At the DFT-LDA level, rhombohedral Zn2HfSnO6 (R3) (remark: doubtful) shows a hole conductivity effective mass (directional harmonic mean) of 4.044 m₀.
At the GGA-PBEsol level, ordered Mg$_{0.5}$Cd$_{0.5}$S (No. 156) (-3% uniaxial strain along [11-20]) shows an average transverse strain of 1.053 %.
At the rev-vdW-DF2 level, PbMgO$_2$ (No. 99) shows a C33 of 13.14 GPa and a C44 of 1.93 GPa.
At the GGA-PBEsol level, VTi$_2$CN$_2$ (No. 5) (Imm2 order) shows an electronic density of states near the Fermi level (within about 0.4 eV) of 0.458 states/eV per atom and an energy per atom referenced to the Immm atomic arrangement of -1.948 meV/atom.
At the GGA-PBEsol level, barium titanate (No. 38) shows an atomic volume of 13 Å^3/atom. When it is measured, the volume is 12.85 Å³/atom (diffraction).
According to GGA-PBE, hexagonal potassium carbonate (+3% uniaxial strain along [0001]) has an average transverse strain of -0.604 %.
According to GGA-PBEsol, In$_6$GeS (No. 187) has an atomic volume of 30 Å^3/atom.
At the GGA-PBE level, Hf3ZrO8 (P-4m2) (-1% biaxial strain in the (001) plane) shows an effective mass of electrons of 1.05 m₀.
According to r2SCAN meta-GGA, VTiO$_4$ (No. 113) (-3% uniaxial strain along [001], other dimensions held) has a magnetic moment of 0.2 μB/atom.
At the AM05 level, gold(III) oxide (No. 43) shows an atomic volume of 13 Å^3/atom. In the lab, it shows a volume of 12.95 Å³/atom (diffraction).
At the revPBE level, FeAl (Pm-3m) (-0.8% biaxial strain in the (001) plane) shows an atomic volume of 12 Å^3/atom. Experimentally, unstrained FeAl (Pm-3m) has a volume of 12.32 Å³/atom (diffraction).
According to GGA-PBE, ordered Cd$_{0.625}$Mg$_{0.375}$S$_{0.875}$Se$_{0.125}$ (No. 160) has a density of 3.835 g/cm^3, a mean nearest-neighbour distance of 2.520 Å, a cell length a of 4.159 Å, a length of lattice vector c of 81.38 Å and a mean Mg-site bond distance (CN = 4) of 2.511 Å.
At the HSE06@PBE level, β-indium monoselenide (-3% biaxial strain in the (0001) plane) shows a computed lowest direct bandgap of 1.546 eV. Experimentally, unstrained InSe (P63/mmc) has a band gap of 1.27 eV (300 K, optical absorption).
At the rev-vdW-DF2 level, AlBiSb$_2$Te$_6$ (No. 160) (+1.6% biaxial strain in the (0001) plane) shows an atomic volume of 32 Å^3/atom.
At the HSE06@PBE level, rutile hafnium oxide (+3% biaxial strain in the (001) plane, other dimensions held) shows a computed lowest direct bandgap of 5.532 eV. In experiments on unstrained HfO2 (monoclinic, P21/c), the smallest direct gap is 5.61 eV (powder, 300 K, diffuse reflectance).
According to PET-OMAD-S (machine-learned potential), ordered InAs$_{0.4}$Sb$_{0.6}$ (No. 160) has a C44 of 18.90 GPa.
According to GW (G₀W₀@PBE), tin dioxide (No. 137) has a computed lowest direct bandgap of 2.051 eV. Experimentally, SnO2 (rutile, P42/mnm) has a band gap of 3.6 eV (direct, low temperature).
At the GGA-PBEsol level, ordered Mg$_{0.75}$Zn$_{0.25}$O (No. 25) (-0.75% biaxial strain in the (010) plane) shows a lowest zone-centre optic mode frequency (negative when imaginary) of 89.53 1/cm, a ⟨ε$_∞$⟩ of 3.387 and a static refractive index n(0) averaged over directions of 1.840.
At the r2SCAN meta-GGA level, ZrNbC2 (R-3m) (remark: without LO-TO splitting) shows a highest phonon wavenumber at q = 0 (without LO–TO splitting) of 682 1/cm.
At the GGA-PBE level, SnZrBa$_2$O$_6$ (No. 225) (+2% biaxial strain in the (001) plane, other dimensions held) shows a mean nearest-neighbour distance of 2.300 Å, a shortest Zr–neighbor distance in the first coordination shell of 2.109 Å and a d$_{max}$ from Zr to its first coordination shell of 2.145 Å.
At the GGA-PBEsol level, rhombohedral bismuth ferrite (at 10 GPa) (remark: without LO-TO splitting) shows a highest phonon wavenumber at q = 0 (without LO–TO splitting) of 607 1/cm. In experiments on BiFeO3 (rhombohedral R3c) at ambient pressure, the highest zone-centre phonon is 525 cm⁻¹ (bulk sample, E mode, Raman spectroscopy).
At the GFN1-xTB (tight binding) level, W4S3Se5 (P3m1) (-2% biaxial strain in the (0001) plane) shows a hole conductivity effective mass (directional harmonic mean) of 0.992 m₀, a strain energy of 10.09 meV/atom and a mean in-plane stress (negative in compression) of -4.646 GPa.
According to GGA-PBEsol, SnGe4Te5 (Cm) has a cell length a of 7.439 Å, a lattice parameter b of 4.210 Å, a length of lattice vector c of 17.44 Å, a density of 6.421 g/cm^3, a mean nearest-neighbour distance of 2.857 Å and a conventional unit-cell parameter β of 97.37 °.
At the DFT-LDA level, Mo3ReS8 (P-6m2) (at 2 GPa) shows an electronic density of states near the Fermi level (within about 0.4 eV) of 0.250 states/eV per atom.
According to PBE0@PBE, aluminum tantalate (No. 119) has a computed lowest direct bandgap of 5.057 eV.
At the GGA-PBEsol level, manganese telluride (No. 194) (+3.6% biaxial strain in the (0001) plane) shows an out-of-plane strain ε$_⊥$ for the (0001) orientation of -2.910 %.
At the AM05 level, SnGeSi6 (R3m) (+3.6% biaxial strain in the (0001) plane) shows an atomic volume of 24 Å^3/atom.
According to GLLB-SC, ferroelectric sodium nitrite (+1.6% uniaxial strain along [001]) has a computed lowest direct bandgap of 4.664 eV. Experimentally, unstrained NaNO2 (Imm2) has an optical gap of 3.22 eV (77 K, optical absorption onset).
According to GGA-PBE, MoHfN$_2$ (No. 164) has a ΔH$_f$ of -0.8 eV atom⁻¹.
At the GFN1-xTB (tight binding) level, Al$_2$Ga$_3$InP$_6$ (No. 115) (-2% biaxial strain in the (110) plane) shows an atomic volume of 22 Å^3/atom.
According to PET-OMat-S (machine-learned potential), Ta2W3CN4 (P3m1) has a ΔH$_f$ of -0.6 eV atom⁻¹.
According to rev-vdW-DF2, Sn3GeO4 (P21) (-3% biaxial strain in the (010) plane, other dimensions held) has a computed electronic band gap of 1.3 eV.